Calculated properties

Compound	Symmetry	Method	Remark	Formation enthalpy [eV/atom]	lab value
MnCoF6	R-3	PBEsol	not the ground state	-2.11	-
monoclinic Nb₂Ni₃Pt	C2	PET-OMat-S (machine-learned potential)	-	-0.35	-
cubic La₃SnP₄	Pm-3m	SCAN	-	-1.24	-
tetragonal LaIrAl₆	P4/mmm	LAK	-	-0.63	-
trigonal CoPd₂Si₆	P-3m1	PET-OMat-S (machine-learned potential)	doubtful: it relaxed to a cell whose proportions differ from the given one's by over 8%	-0.30	-
orthorhombic AgAuCuVTe₄	P222	r2SCAN	-	-0.24	-
monoclinic Na₂ZnSnSeS₃	Cm	MS-B86bl	doubtful: it includes the strain energy of another functional's geometry	-0.75	-
orthorhombic SeO₂	Ima2	LDA	doubtful: it includes the strain energy of another functional's geometry	-0.91	SeO2 (P42/mbc): formation enthalpy -225 kJ/mol (298 K, Kubaschewski thermochemical tables)
cubic ZrFe₂Ga	Fm-3m	MACE-MPA-0 (machine-learned potential)	-	-0.19	-
hexagonal TiTaCu₂	P-6m2	HSE06	-	0.28	-
hexagonal CaPt₃B₂	P6/mmm	r2SCAN	-	-0.60	-
rhombohedral TlGaF₆	R-3	r²SCAN+D3(BJ)-ATM	doubtful: it includes the strain energy of another functional's geometry	-2.45	-